Simulation summary

According to HSE12, a free-standing 2D crystal of V2MnBr6 in C2/m, No. 12 (2 ML) (remark: not the ground state) has a net spin moment of 1.22 μB per atom.

According to AM05, P substituting for Se (site 4 of 4) in PbSnSe2 in P2/m (1 in 16) (remark: doubtful: it includes the strain energy of another functional's geometry) has a ΔE_sub of 1.15 eV.

According to HSE06, the (100) Sr3Al2SnGe surface in Imm2, No. 44 (10.8-Å-thick slab) has a DOS within ~0.2 eV of EF of 0.508 states/eV per atom.

At the r²SCAN level, the (010) Pd13Sn2 surface in P-1, No. 2 (11.9-Å-thick slab) shows a γ_surf of 1.58 J/m2.

According to HSE06, a Ga dopant on a Ge site (Ga_Ge) (4-fold site) in Ca2CuZn4Ge3 in C222, No. 21 (1 of 9 replaced) has a ΔE_sub of 0.01 eV.

At the r²SCAN level, MgY2Cu2 in P4/mbm, No. 127 shows an E_f of -0.25 eV per atom.

According to GGA-PBEsol, the (11-20) surface of Ca2LaBiO6 in R-3 (9.0 Å film) has a calculated Eg (direct) of 1.515 eV.

At the rMGGAC level, the (110) PdAl2 surface in Fm-3m, No. 225 (18.7-Å-thick slab) shows a work function φ of 4.40 eV.

At the HSE06 level, YMn2Ga4 in I4/mmm shows a calculated VBM–CBM gap of 0.00 eV.

At the HSE06 level, a Si dopant on a P site (Si_P) (site 4 of 4) in ordered NbAs0.375P0.625 in Amm2, No. 38 (1 of 10 replaced) shows a calculated occupied-unoccupied gap of 0.000 eV.

According to r2SCAN+SOC, NbCu2Zn3 in P4/mmm, No. 123 (remark: doubtful: it includes the strain energy of another functional's geometry) has an E_f of -0.12 eV per atom.

At the GGA-PBEsol level, the (110) surface of Pt in I4/mmm (11.9 Å film) shows a DOS within ~0.2 eV of EF of 1.158 states/eV per atom.

At the optB88-vdW level, a Sn dopant on an Ir site (Sn_Ir) in CsBaIrH6 in F-43m, No. 216 (1 of 8 replaced) (remark: doubtful) shows a net spin magnetisation per cell of 0.000 Bohr magnetons and a largest single-site spin moment (m_max) of 0.000 Bohr magnetons.

Experiment gives TaMoN (P4/nmm) a volume of 12.34 Å³/atom (diffraction). At the PET-MAD-S 1.6 (machine-learned potential) level, TaMoN in P4/nmm, No. 129 shows a V/N of 12.4 Å3/atom.

According to r²SCAN, the (001) LuVO3 perovskite surface (5.1-Å-thick slab) has a γ_surf of 1.65 J/m2.

According to GGA-PBEsol, a thin (100)-oriented layer of SmCoGe (~11 Å thick) has a DOS within ~0.2 eV of EF of 3.470 states/eV per atom, a spin polarisation near the Fermi level of 86.16 % and a largest single-site spin moment (m_max) of 5.586 Bohr magnetons.

According to DD-RSH-CAM, a neutral Zn monovacancy (V_Zn) in Zn3Al2Te6 in R3, No. 146 (calculated in a cell of 33 atoms) (remark: doubtful) has a calculated maximum gap around the Fermi energy of 1.399 eV.

According to r²SCAN, a neutral Al monovacancy (v_Al) in V6Al2C in Immm, No. 71 (vs. pure elements, 36 atoms/cell) has a formation energy of 3.88 eV.

At the GGA-PBEsol level, a S dopant on an O site (S_O) in La5Si3O in Fmmm, No. 69 (1 of 4 replaced) (remark: doubtful: two programs disagree under PBEsol) shows a ΔE_sub of 2.84 eV.

According to WC, Cu8LiZn5 in C2/m, No. 12 (remark: doubtful: it includes the strain energy of another functional's geometry) has a mixing enthalpy with respect to Immm Cu4Zn3 and Immm Cu4Li3 of -17.41 meV per atom.

According to MACE-MPA-0 (machine-learned potential), Ti3MoCo2 in P4/mmm, No. 123 has a lowest optical phonon frequency at Γ (imaginary shown as negative) of 83.78 cm⁻¹.

According to r²SCAN, the (100) surface of CoAu3Cu2Sn6 in C2/m (19.4 Å film) has a DOS within ~0.2 eV of EF of 0.448 states/eV per atom.

According to PET-MAD-S 1.6 (machine-learned potential), a neutral Au antisite on the Rh site (Au_Rh) in Mg4RhPd2Au in R-3m, No. 166 (vs. pure elements, 32 atoms/cell) has a formation energy of -0.19 eV.

At the r²SCAN level, HfTi4MoSi4 in P4/m shows a crystal density of 6.253 g/cm3, a mean nearest-neighbour distance of 2.507 angstrom, a lattice constant a of 6.705 angstrom, a cell parameter along the c axis of 3.416 angstrom, an average distance between Hf and its 4 nearest neighbours of 2.666 angstrom and an average distance between Ti and its 4 nearest neighbours of 2.587 angstrom.